First-principles data

trigonal SnGeSiO6 [P312, no. 149] by DFT-PBEsol → formation energy -2.1 eV/atom
tetragonal MgZr4Ag [P4/mmm, no. 123] by DFT-HSE06 → formation energy 0.0 eV/atom
orthorhombic TiNbAl4 [Amm2, no. 38] by MS-PBEl → formation energy -0.4 eV/atom
tetragonal BaPt3Ga4 [P4/mmm, no. 123] by N12 → formation energy -0.7 eV/atom
Cu3Pt [Pmm2] by DFT-r2SCAN → formation energy -0.1 eV/atom; vs lab value: Cu3Pt (Pm-3m): formation enthalpy = -43.19 kJ/mol, or -0.1119 eV/atom (powder, direct synthesis calorimetry)
cubic HfNb3 [Fm-3m, no. 225] by DFT-HSE06 (remark: doubtful: it includes the strain energy of another functional's geometry) → formation energy 0.1 eV/atom
tetragonal Zr2SiSb3 [P-4m2, no. 115] by DFT-PBEsol → formation energy -0.7 eV/atom
trigonal Li2HfI6 [P-31m, no. 162] by rVV10 → formation energy -1.4 eV/atom